DFT results

compound; symmetry; observed; method; result
Ba3Cr2ZrO9 (barium chromium zirconium oxide); C2, No. 5; -; r2SCAN+U; "largest spin moment within a sphere 1.69 μB; best other order less best altermagnet -27 meV per magnetic atom"
intermetallic GdPtSn; Pnma, No. 62; -; r²SCAN; "largest spin moment within a sphere 7.08 μB; best other order less best altermagnet -4.1 meV per magnetic atom"
intermetallic ZrTaFe; Amm2, No. 38; -; r²SCAN; largest spin moment within a sphere 2.44 μB
Ba3ReO5Cl2; Cmcm, No. 63; -; r²SCAN; largest spin moment within a sphere 0.34 μB
intermetallic CsMnBi; P4/nmm, No. 129; ordered moment = 4.33 μB (for Mn, at 8.5 K, by neutron diffraction, on a powder); r2SCAN+rVV10; largest spin moment within a sphere 4.38 μB
Rb2CuBr2Cl2; Cmce, No. 64; -; r2SCAN+U+rVV10; "largest spin moment within a sphere 0.54 μB; best other order less best altermagnet -12 meV per magnetic atom"
intermetallic Ti2Co2Pt; Cmcm, No. 63; -; r²SCAN; "largest spin moment within a sphere 1.29 μB; best other order less best altermagnet -136 meV per magnetic atom"
intermetallic CoRu7; P-6m2, No. 187; -; r²SCAN; largest spin moment within a sphere 1.44 μB
Na3Fe(PO4)2; C2/c, No. 15; -; r2SCAN+U; "largest spin moment within a sphere 4.06 μB; best other order less best altermagnet -6.5 meV per magnetic atom"
Fe4ZnAl5; Pmmm; -; r²SCAN; largest spin moment within a sphere 2.24 μB
BiMnSe2Br; Pnma, No. 62; -; r2SCAN+rVV10; "largest spin moment within a sphere 4.38 μB; best other order less best altermagnet -4.2 meV per magnetic atom"
Ti2Mn2Ir2ZnAl; P-4m2, No. 115; -; r²SCAN; "largest spin moment within a sphere 3.65 μB; best other order less best altermagnet -36 meV per magnetic atom"
intermetallic FePd12In3; P4/mmm, No. 123; -; r²SCAN; largest spin moment within a sphere 3.56 μB
VBr3 (vanadium bromide); C2/c, No. 15; -; r2SCAN+U+rVV10; largest spin moment within a sphere 1.79 μB
intermetallic Y3FePd12; P4/mmm, No. 123; -; r²SCAN; largest spin moment within a sphere 3.62 μB
low-temperature clinopyroxene LiVSi2O6; -; -; r2SCAN+U; "largest spin moment within a sphere 1.50 μB; best other order less best altermagnet -0.6 meV per magnetic atom"